First-principles data

PbSrHfZrO<sub>6</sub> in F-43m by PBEsol -> energy of formation -3.0 eV/atom
SnZnO<sub>2</sub> in P4mm by LDA -> mean electron mass 0.47 m_e
ordered CdTe<sub>0.75</sub>S<sub>0.25</sub> in Cm by LDA -> volume 31 Å³/atom
ordered Ta<sub>0.5</sub>Nb<sub>0.5</sub>N in P2/m, pressure: 3 GPa by PET-OMAD-S (machine-learned potential) -> volume 10 Å³/atom
β-germanium(IV) nitride, +0.75% uniaxial strain parallel to [1-100] by PBEsol (remark: doubtful) -> hole mass (harmonic mean over directions) 5.229 m_e
Ca<sub>2</sub>PH in P-6m2, pressure: 6 GPa by r²SCAN -> volume 24 Å³/atom
GeSi<sub>2</sub>O<sub>6</sub> in C222 by PBEsol (remark: doubtful: it includes the strain energy of another functional's geometry) -> energy of formation -2.4 eV/atom
Zn<sub>3</sub>S<sub>2</sub>Te in P3m1, -1% (0001) biaxial strain by Stillinger-Weber (force field) -> energy relative to the unstrained cell 3.137 meV/atom, mean in-plane stress, positive in tension -2.223 GPa
ordered AlIn<sub>0.5</sub>Ga<sub>0.5</sub>O<sub>3</sub> in R3 by PBE0@PBE -> calculated band gap 5.2 eV
CoVO<sub>4</sub> in Cmmm by r²SCAN -> density of states within about 0.2 eV of the Fermi level 0.385 states/eV per atom
ZrTaCN in P4/mmm, -0.8% uniaxial strain parallel to [001] by r²SCAN -> volume 12 Å³/atom
WSiC<sub>2</sub> in Pm by LDA -> calculated band gap 0.0 eV
In<sub>2</sub>AlP<sub>2</sub>As in P3m1 by PET-MAD-S 1.6 (machine-learned potential) (remark: without LO-TO splitting) -> top optical phonon 423 cm-1
TaNbC2 in P-3m1 by LDA (remark: doubtful: it includes the strain energy of another functional's geometry) -> energy of formation -0.7 eV/atom
cubic zirconium mononitride by optB88-vdW -> density of states within about 0.2 eV of the Fermi level 0.342 states/eV per atom, mean Fermi velocity 9.978 10⁵ m/s, shear modulus (Hill average) 152.0 GPa, Young's modulus (Hill average) 380.2 GPa, elastic constant C11 545.9 GPa, elastic constant C12 108.2 GPa; vs experiment: shear modulus = 157 GPa (cubic rocksalt), Young's modulus = 510 GPa (fcc), C11 = 471 GPa (295 K, neutron scattering), C12 = 88 GPa (295 K, neutron scattering)
Ca<sub>3</sub>PSb in Pmm2, -1.5% (010) biaxial strain by PBE -> lowest optical phonon at the zone centre (negative if imaginary) 59.57 cm⁻¹
CaCdCr<sub>2</sub>O<sub>6</sub> in Pmc2<sub>1</sub> by PBE+U -> lattice constant a 7.571 Å, lattice constant b 5.357 Å, lattice constant c 5.388 Å
SnSi3 in P-4m2, on the lattice of GeSi3 by MACE-MPA-0 (machine-learned potential) (remark: without LO-TO splitting) -> top optical phonon 514 cm-1
ordered GeSn<sub>1.5</sub>Si<sub>0.5</sub>N<sub>4</sub> in Pm, +1.5% (100) biaxial strain by PBE -> energy relative to the unstrained cell 4.688 meV/atom, mean in-plane stress, positive in tension 3.569 GPa
ZrNbCN in P4/mmm by WC -> density of states within about 0.2 eV of the Fermi level 0.373 states/eV per atom, mean Fermi velocity 7.590 10⁵ m/s
ordered CuGa<sub>0.5</sub>Al<sub>0.5</sub>O<sub>2</sub> in C2/m by PBE -> energy of formation -1.7 eV/atom
ordered Ga<sub>0.2</sub>Al<sub>0.8</sub>P in Imm2, -1% uniaxial strain parallel to [010] by PBE -> hole mass (harmonic mean over directions) 0.321 m_e, energy relative to the unstrained cell 0.830 meV/atom, uniaxial stress, positive in tension -1.277 GPa
GaB7N8 in Imm2 by GFN1-xTB (tight binding) -> hole mass (harmonic mean over directions) 1.811 m_e
Zr<sub>3</sub>Mo<sub>2</sub>WN<sub>6</sub> in P3m1 by HSE06 -> calculated band gap 0.0 eV